Simulation summary

Al2FeLaO6 (space group Fm-3m, #225) by DFT (PBEsol) (remark: not the ground state) -> largest local magnetic moment (spin contribution) 3.774 μB
FeGeSn (space group Ima2, #46), collinear AFM, moments changing sign from one (100) plane to the next by DFT (PBE) -> largest local magnetic moment (spin contribution) 0.000 μB
Cs2MnTe2 (space group Ibam), -4.5% uniaxial strain along [010] by HSE06 hybrid DFT -> largest local magnetic moment (spin contribution) 4.485 μB
O8Ta2TiY (space group C2, #5) by PBEsol+U -> largest local magnetic moment (spin contribution) 0.908 μB
Ge8Hf9Ni5 (space group Immm, #71) by DFT (PBE) -> largest local magnetic moment (spin contribution) 0.000 μB
CeLaLi2Sn2 (space group P-6m2, #187), lattice parameters set to LaCeCu2Sn2 values by r2SCAN meta-GGA -> largest local magnetic moment (spin contribution) 0.868 μB
HfS8Sn2V (space group C2/m, #12) by r2SCAN meta-GGA -> largest local magnetic moment (spin contribution) 0.947 μB
Fe6MoO12 (space group P1, #1) by r2SCAN meta-GGA -> largest local magnetic moment (spin contribution) 4.070 μB
Fe2Ge2Mn (space group Pbcm, #57) by DFT (PBE) -> largest local magnetic moment (spin contribution) 3.420 μB
Mn4Ag3O8 (space group Pmmn) by PBE+U -> largest local magnetic moment (spin contribution) 3.900 μB
α-chromia, -0.5% (11-20) biaxial strain by DFT (PBE) -> largest local magnetic moment (spin contribution) 2.808 μB [expt.: unstrained Cr2O3 (corundum, R-3c): ordered moment = 2.8 μB (for Cr, neutron diffraction)]
Ba2Eu3Ge7 (space group P-62m, #189) by PBE+U -> largest local magnetic moment (spin contribution) 6.740 μB
Li2MnO4Sn (space group Imma, #74) by r2SCAN meta-GGA -> largest local magnetic moment (spin contribution) 4.510 μB
LaO2SV (space group P4/mmm, #123), at 8 GPa by DFT (PBEsol) (remark: doubtful) -> largest local magnetic moment (spin contribution) 0.319 μB
chromium(II) fluoride (CrF2) (space group P21/c, #14), uniaxial strain ∥ [100]: +2.25% by r2SCAN meta-GGA -> largest local magnetic moment (spin contribution) 3.769 μB, E_strain 0.866 meV per atom, axial stress under uniaxial loading (tensile positive) 1.216 GPa [expt.: unstrained CrF2 (distorted rutile, P21/c): ordered moment = 3.96 μB (for Cr)]
O11Sb2Ti2V2 (space group C2/m, #12) by PBE+U -> largest local magnetic moment (spin contribution) 1.140 μB
H2FeO2, sheet, -1% biaxial strain in its plane by r2SCAN+rVV10 -> largest local magnetic moment (spin contribution) 3.678 μB
AgMnF5 (space group Immm) by r2SCAN meta-GGA -> largest local magnetic moment (spin contribution) 3.330 μB
Ca2LaO6Ru (space group R-3, #148) by RPBE (remark: not the ground state) -> largest local magnetic moment (spin contribution) 1.940 μB
CdF12Mn3Rb4 (space group Cmmm, #65) by PBE+U -> largest local magnetic moment (spin contribution) 4.670 μB
Al7Co4FeLu (space group Imm2, #44) by DFT (PBE) -> largest local magnetic moment (spin contribution) 2.210 μB
manganese(II) chloride (MnCl2) (space group C2/m, #12) by DFT-LDA -> largest local magnetic moment (spin contribution) 4.259 μB
CoCuIr4O8 (space group F-43m, #216) by RPBE -> largest local magnetic moment (spin contribution) 2.398 μB
CrN (space group I4/mmm), +0.75% shear strain between [110] and [001] by DFT-LDA -> largest local magnetic moment (spin contribution) 1.919 μB [expt.: unstrained CrN (orthorhombic antiferromagnetic, Pnma): ordered moment = 2.36 μB (for Cr, neutron diffraction)]
Cr2HfZrN4 (space group Cmmm) by HSEsol -> largest local magnetic moment (spin contribution) 3.185 μB
AlBi2FeO6 (space group Cm, #8), lattice parameters set to Bi2RuFeO6 values by DFT (PBE) -> largest local magnetic moment (spin contribution) 3.899 μB
O3-sodium chromite by DFT (PBEsol) (remark: not the ground state) -> largest local magnetic moment (spin contribution) 2.407 μB
rutile nickel fluoride, +2.4% (001) biaxial strain by PBE+U -> largest local magnetic moment (spin contribution) 1.870 μB, E_strain 5.620 meV per atom, average of the two in-plane principal stresses (tension taken as positive) 3.638 GPa [expt.: unstrained NiF2 (tetragonal, P42/mnm): ordered moment = 2 μB (for Ni, 23 K)]
NbO8Ti2Zr (space group P-4m2, #115) by r2SCAN meta-GGA -> largest local magnetic moment (spin contribution) 0.329 μB
CoVAsO6 (space group Cc) by HSE06 hybrid DFT -> largest local magnetic moment (spin contribution) 2.561 μB
Cr2Mg2MnO8 (space group Pmn21, #31) by PBE+U -> largest local magnetic moment (spin contribution) 3.150 μB
Eu3Ga4Ni4 (space group I-43m, #217) by PBE+U -> largest local magnetic moment (spin contribution) 6.730 μB